orthorhombic MgB₇ (magnesium heptaboride) (space group Imma, #74) by Boltzmann equation in r2SCAN → share of the lattice thermal conductivity that is tunnelling between modes at 300 K by the Boltzmann equation in r2SCAN 5.00 %, mean width of the phonons, as a share of their frequency, at 300 K by the Boltzmann equation in r2SCAN 1.20 %, mean lattice thermal conductivity at 300 K by the Boltzmann equation in r2SCAN 12.19 W/(m K), mean lattice thermal conductivity in r2SCAN at 300 K in grains of 50 nm 7.1 W/(m K)
Ca3MgSe4 (space group Cmmm), (100) surface by DFT-r2SCAN → surface energy 0.42 J/m²
rhombohedral KIO₃ (potassium iodate) (space group R3c, #161) by DFT-r2SCAN → computed band gap 3.32 eV [measured: KIO3 (P1): optical gap 4.02 eV (single crystal, 298 K, optical absorption edge)]
monoclinic CrGa₂ (space group C2/c, #15), wavelength: 633, thickness: 10 by DFT-r2SCAN → redness a* less yellowness b* 0.5
cubic Rb₂AgCrCl₆ (space group Fm-3m, #225) by DFT-r2SCAN → highest vibration at Γ, without the longitudinal shift 306 cm⁻¹, share of the strongest infrared line in the strength of all 79 %, strength of the strongest infrared line 1290 km/mol per formula unit, strength per volume of all the infrared lines 6.33 km/mol per Å³, frequency of the strongest infrared line 306 cm⁻¹
half-Heusler MgNiSb by DFT-PBEsol → computed band gap 0.00 eV
Li2NiW2O8 (space group P-1) by r2SCAN+U → density 7.04 g/cm³, energy above competing phases -9 meV/atom
vacancy-ordered double perovskite Cs2WCl6 (space group Fm-3m) by r2SCAN+rVV10 (remark: the magnetic order is undecided) → largest atomic moment 1.18 μB, magnetisation 0.00 T, lead of parallel spins over the best other order -1 meV per magnetic atom
CuGaSnSe4 (space group I-4), temperature: 300 by Boltzmann equation in PBEsol → mean lattice thermal conductivity at 300 K by the Boltzmann equation in PBEsol 4.15 W/(m K), lattice thermal conductivity in its worst direction at 300 K by the Boltzmann equation in PBEsol 4.01 W/(m K), ratio of the best direction's lattice thermal conductivity to the worst's at 300 K by the Boltzmann equation in PBEsol 1.10, mean width of the phonons, as a share of their frequency, at 300 K by the Boltzmann equation in PBEsol 1.21 %, share of the lattice thermal conductivity that is tunnelling between modes at 300 K by the Boltzmann equation in PBEsol 1.49 %
trigonal Zn₅Te₄S (space group P3m1, #156) by a fit to the RPA's screening (on r2SCAN's bands) → inverse range of the screening 1.18 Å⁻¹
Rb2Zn2O3 (space group P21/c) by DFT-HSE06 → computed band gap 3.07 eV
orthorhombic dicadmium stannate by r2SCANh → volume 12.6 Å³ per atom [measured: volume 12.51 Å³/atom (diffraction)]
Ag2ZnSiO4 (space group Pc) by Boltzmann equation in r2SCAN → mean width of the phonons, as a share of their frequency, at 300 K by the Boltzmann equation in r2SCAN 8.50 %
hexagonal Sc₃SnN₂ (space group P6₃/mmc, #194) by anisotropic Eliashberg theory in r2SCAN → superconducting temperature by anisotropic Eliashberg theory in r2SCAN 0.0 K
Zr10NiSnSb4 (space group I422) by the Boltzmann equation for a metal (r2SCAN, scaled by Ziman's formula, with PBEsol's spin-orbit correction) → phonon-limited resistivity at 77 K by Ziman's formula in r2SCAN, with any correction for spin-orbit coupling 17.20 μΩ cm
hexagonal LuGaO₃ (space group P6₃cm, #185) by PBE0 → computed band gap 5.33 eV